Calculated properties

* La6CuSe5 (C2/m), neutral V_Se defect (site 3 of 3), relative to the pure elements, supercell of 36 atoms: SevenNet-l3i5 (machine-learned potential) formation energy 4.52 eV
* In5Ga3Te4Se4 (Cm), neutral Ga_In defect (site 1 of 5), 48-atom simulation cell: r2SCAN+D3(BJ) mean outward shift of the defect site's first shell of neighbours -0.142 Å, largest shift of a host atom 0.189 Å
* K3Ag3As2 (R-3m): DFT-r2SCAN bulk modulus 27 GPa
* Ti4TaFe5 (110) (P4/mmm), slab thickness = 8.3 Å: DFT-r2SCAN (remark: doubtful) density of states within about 0.2 eV of the Fermi level 0.735 states/eV per atom, spin polarisation near the Fermi level -30.30 %, largest spin moment on one atom 2.450 μB
* Y4GaAsS2 (P2/m), P substituting for S (site 2 of 2), 1 in 8: DFT-PBEsol substitution energy 1.00 eV
* Sr2Cu2Zn (C2/m): DFT-HSE06 theoretical band gap 0.00 eV
* MgHgBeS3 (11-20) (P3m1), slab thickness = 3.9 Å: DFT-r2SCAN ionization energy 6.17 eV
* Ge2As2Te5 (P-3m1), Nb substituting for As, 1 in 8: DFT-r2SCAN net spin moment of the cell 2 μB, largest spin moment on one atom 1.621 μB
* Sc2PBi (R-3m), (11-20) surface, 3.8 Å film: r2SCAN+SOC theoretical smallest direct gap 0.675 eV
* C14 ZrV2 (10-10), slab thickness = 13.4 Å: HSE12s (remark: doubtful: it includes the strain energy of another functional's geometry) surface energy 1.87 J/m2
* zinc tantalate (100) (Imm2), slab thickness = 8.4 Å: DFT-r2SCAN ionization energy 7.20 eV
* stibnite antimony trisulfide (Pnma): r2SCAN+D3(BJ) lattice constant a 11.43 Å, lattice constant b 3.833 Å, lattice constant c 11.16 Å; vs expt.: a = 11.284, b = 3.822, c = 11.203 Å (diffraction, on the paper's own axes)
* Mn2Fe2Co (R-3m): DFT-r2SCAN density of states within about 0.2 eV of the Fermi level 1.412 states/eV per atom
* red lead (P42/mbc), Nb_Pb defect (6-fold site), 1 out of 12: MS1 (remark: doubtful: it includes the strain energy of another functional's geometry) substitution energy -6.22 eV
* TiNb2Mo5 (I4/mmm), Ta_Ti defect, 1 out of 4: r2SCAN+SOC (remark: doubtful: it includes the strain energy of another functional's geometry) substitution energy -0.24 eV
* LaAu (Pnma), (001) surface, 11.8 Å film: DFT-HSE06 theoretical band gap 0.00 eV
* Al5AsTe3Se (Imm2): DFT-r2SCAN formation energy -0.27 eV/atom
* Pu2Pt2In (P4/mbm), Sn_In defect, 1 out of 6: DFT-PBEsol (remark: not the ground state) lattice constant a 7.554 Å, lattice constant c 3.772 Å, mean distance from the doped site to its 4 nearest neighbours 2.968 Å, change in volume per atom -0.048 %
* LaAuAsH (P3m1): PET-OMat-S+D3(BJ) (machine-learned potential) volume 18.2 Å³/atom
* TaNb10 (C2/m): PET-MAD-S 1.6 (machine-learned potential) lowest optical phonon at the zone centre (negative if imaginary) 68.77 cm⁻¹
* β-bismuth tantalate: GW (G₀W₀@HSE06) theoretical widest gap near the Fermi level 4.336 eV, theoretical gap between filled and empty levels 4.336 eV; vs expt.: band gap = 3.06 eV (powder, UV-vis diffuse reflectance)
* Ga6AlBN4As4 (P1): PET-OMat-S (machine-learned potential) shear modulus (Hill average) 51.70 GPa, Young's modulus (Hill average) 130.6 GPa, highest zone-centre vibration of the computed cell 789.2 cm⁻¹, energy of mixing from Ga3BN2As2 and Ga3AlN2As2 in the Cm structure 4.264 meV/atom, Poisson's ratio (Hill average) 0.263, longitudinal speed of sound in a polycrystal 5.543 km/s
* NbW (P4/nmm), neutral Nb_W defect, in the tungsten-rich limit, using a cell of 32 atoms: DFT-HSE06 (remark: doubtful: it includes the strain energy of another functional's geometry) formation energy 0.20 eV
* Ag7Al3 (P1), neutral V_Al defect (site 1 of 3), in the aluminum-rich limit, using a cell of 30 atoms: PET-MAD-S 1.6 (machine-learned potential) formation energy 0.59 eV
* Ti5Cu3Al2 (P3m1), neutral V_Ti defect (site 2 of 5), relative to the pure elements, supercell of 40 atoms: DFT-HSE06 (remark: doubtful: it includes the strain energy of another functional's geometry) formation energy 1.96 eV
* Nb15In (Pm-3m), neutral V_Nb defect (site 2 of 4), in the niobium-rich limit, using a cell of 32 atoms: DFT-r2SCAN formation energy 2.58 eV
* GaBAs2 (P3m1): DFT-r2SCAN formation energy -0.04 eV/atom
* Ti3Co2Cu (P4/mmm), (110) surface, 4.2 Å film: DFT-r2SCAN net magnetic moment 0.08 μB/atom
* Cr2Rh3Pt4 (C2/m), (001) surface, 7.6 Å film: DFT-r2SCAN (remark: not the ground state; doubtful) work function 4.68 eV
* SnSi6C (P1), neutral C vacancy, 32-atom cell: TPSSh theoretical widest gap near the Fermi level 0.414 eV, theoretical gap between filled and empty levels 0.414 eV
* AuCu3Sn4 (P-3m1): r2SCAN+SOC density of states within about 0.4 eV of the Fermi level 0.320 states/eV per atom
* InAl2NP2 (Imm2): MACE-MPA-0 (machine-learned potential) volume 18.4 Å³/atom